Computed values

* HfNb3O6 in R-3: r²SCAN shifted to the HSE06 gap RI (long-wavelength limit) 2.65, clamped-ion dielectric permittivity ε(∞) 7.01, index of refraction n for 589 nm light 2.99, long-wavelength Δn 0.022, optical birefringence at 589 nm 0.062, direct absorption edge (α = 1 μm⁻¹) 2.23 eV
* zinc thioindate in P-42m: r²SCAN shifted to the HSE06 gap RI (long-wavelength limit) 2.34, clamped-ion dielectric permittivity ε(∞) 5.49, index of refraction n for 589 nm light 2.49, long-wavelength Δn 0.030, optical birefringence at 589 nm 0.036, direct absorption edge (α = 1 μm⁻¹) 2.57 eV [expt.: ZnIn2S4 (R3m): refractive index = 2.5 (single crystal, at 480 nm, interference fringes at 10 micrometre wavelength); ZnIn2S4 (layered): electronic permittivity = 6 (in the basal plane, 300 K, infrared)]
* PbSmCuSe3 in Cmcm: r²SCAN+rVV10 shifted to the HSE06 gap RI (long-wavelength limit) 3.06, clamped-ion dielectric permittivity ε(∞) 9.38, index of refraction n for 589 nm light 3.53, long-wavelength Δn 0.189, optical birefringence at 589 nm 0.351, direct absorption edge (α = 1 μm⁻¹) 2.20 eV
* BaGa(BO3)F2 in P63/m: r²SCAN shifted to the HSE06 gap RI (long-wavelength limit) 1.65, clamped-ion dielectric permittivity ε(∞) 2.73, index of refraction n for 589 nm light 1.67, long-wavelength Δn 0.044, optical birefringence at 589 nm 0.046, Abbe number 76